Rh<sub>2</sub>Pd<sub>7</sub> in Fmmm, orthorhombic by PBEsol (remark: doubtful) → net magnetic moment μ 0.29 μ_B/atom
germanium-IV by PET-MAD-S 1.6 (machine-learned potential) (remark: without LO-TO splitting) → ω<sub>max</sub>(Γ) 248 1/cm [expt.: Ge (Fd-3m): highest zone-centre phonon 301 cm⁻¹ (Raman spectroscopy)]
HfVSn2S8 in P3m1, spins alternating (0001) planes by rVV10 → density of states within about 0.4 eV of the Fermi energy 0.269 states/eV per atom, largest atomic spin magnetic moment 1.217 μ_B, ΔE with respect to the FM-initialized state -0.03 meV per V atom
α-Al<sub>4</sub>SiC<sub>4</sub>, [0001] axis strained uniaxially by -1% by SevenNet-l3i5 (machine-learned potential) → strain energy E<sub>s</sub> 1.087 meV atom⁻¹, σ (uniaxial, tension positive) -3.044 GPa
Zr<sub>3</sub>NbGa<sub>2</sub>C<sub>2</sub> in P-6m2, hexagonal by r2SCAN → volumetric mass density 6.756 g/cm^3, mean NN distance 2.427 angstrom, a-axis length 3.276 angstrom, cell length c 28.03 angstrom
Ru<sub>3</sub>CuCo<sub>3</sub> in R3m, rhombohedral by PBEsol → density of states within about 0.2 eV of the Fermi energy 1.210 states/eV per atom, spin polarisation near the Fermi level -14.19 %, largest atomic spin magnetic moment 1.489 μ_B
spinel nickel orthogermanate by PBEsol+SOC → largest atomic spin magnetic moment 1.542 μ_B, maximum absolute site-resolved orbital moment m<sub>orb</sub> 0.143 μ_B [expt.: ordered moment 2.2 μB (cubic, for Ni, 4.2 K)]
Zr2N2O in I4/mmm, +2% biaxial strain in the (100) plane by PBEsol → cell volume per atom 17.8 Å³ per atom
CaH<sub>2</sub>Te<sub>2</sub> in P-3m1, trigonal by r2SCAN → hole effective mass (harmonic mean over directions) 0.589 m₀
Al<sub>2</sub>Ti<sub>2</sub>O<sub>7</sub> in C2/c, monoclinic by PBEsol → cell volume per atom 11.8 Å³ per atom
MoMnAs in P-43m, cubic by PET-OMat-S (machine-learned potential) → E<sub>form</sub> 0.03 eV per atom
GaAlAs<sub>2</sub> in Pmm2, orthorhombic by SOGGA11 (remark: doubtful: it includes the strain energy of another functional's geometry) → E<sub>form</sub> -0.44 eV per atom